First-principles data

When ReFeAl (No. 107) (at the lattice parameters of MnFeAl) is calculated with r2SCAN-L, the density of states within about 0.2 eV of the Fermi energy is 0.677 states/eV per atom and the average electron speed at the Fermi level is 2.291 10⁵ m/s.
We ran WC on Ir2Rh3Ag (No. 156) and found that its density of states within about 0.2 eV of the Fermi energy is 1.224 states/eV per atom.
We ran DFT-LDA on PdIn5 (No. 123) (uniaxial ε_[110] = +1.5%, ε_⊥ = 0) and found that its density of states within about 0.2 eV of the Fermi energy is 0.368 states/eV per atom, its strain-induced change in total energy is 1.275 meV atom⁻¹ and its stress along the uniaxial loading direction (positive for tension) is 1.160 GPa.
When Al3Y3AgCuZn (No. 174) is calculated with DFT (PBEsol), the formation energy per atom is -0.5 eV atom⁻¹.
When BeCdGeO4 (No. 82) is calculated with r2SCAN+D3(BJ), the calculated lowest direct band-gap energy E_dir is 3.319 eV.
We ran DFT (PBEsol) on GaAsS4 (No. 82) (remark: without LO-TO splitting) and found that its ω_max(Γ) is 400 cm⁻¹.
We ran r2SCAN meta-GGA on Ca3SiN3 (No. 148) (remark: doubtful: two programs disagree under PBEsol) and found that its electron band mass is 1.53 m_0.
When PbMgSnS3 (No. 156) is calculated with r2SCAN meta-GGA, the formation energy per atom is -0.9 eV atom⁻¹.
We ran DFT-LDA on ThSi2-type yttrium disilicide (No. 141) (+1% biaxial (110) strain at constant perpendicular cell length) and found that its density of states within about 0.2 eV of the Fermi energy is 0.389 states/eV per atom, its strain-induced change in total energy is 2.503 meV atom⁻¹ and its average in-plane stress (σ_xx + σ_yy)/2 (tensile > 0) is 2.219 GPa.
We ran r2SCAN meta-GGA on Mn2Pd4SiGe (No. 38) (FM state) and found that its total magnetic moment per atom is 1.1 μB/atom.
We ran HSE06 hybrid DFT on LiAgGa2Sn2Se8 (No. 44) (at the lattice parameters of LiAgAl2Sn2Se8) and found that its mean nearest-neighbour distance is 2.572 Å and its average distance from the Ga site to its 6 nearest neighbors is 2.604 Å.
We ran MS-PBEl on VHf2SSe5 (No. 8) (remark: doubtful: it includes the strain energy of another functional's geometry) and found that its formation energy per atom is -1.1 eV atom⁻¹.
Measurements on unstrained Cu2ZnGeS4 (stannite, I-42m) find a band gap of 2.25 eV (300 K, direct). When stannite Cu2ZnGeS4 (I-42m) (+1% uniaxial strain along [001]) is calculated with HSE06 hybrid DFT, the calculated lowest direct band-gap energy E_dir is 1.786 eV, the median optical transition energy is 6.880 eV, the strain-induced change in total energy is 0.385 meV atom⁻¹ and the stress along the uniaxial loading direction (positive for tension) is 0.654 GPa.
We ran DFT (PBEsol) on Co2Ni3Pd3 (No. 10) (+1% uniaxial deformation along [010]) and found that its volume is 12 Å³ per atom.
We ran WC on Co2NiAl (Fm-3m) and found that its density of states within about 0.2 eV of the Fermi energy is 0.969 states/eV per atom, its average electron speed at the Fermi level is 2.157 10⁵ m/s, its DOS spin polarization near E_F is -50.94 % and its maximum spin magnetic moment on a single atom is 0.969 μB.
As measured, Ag2Mo2O7 (P-1) has a volume of 13.37 Å³/atom (diffraction). When Ag2Mo2O7 (silver dimolybdate) (No. 2) is calculated with HSE06 hybrid DFT, the volume is 14 Å³ per atom.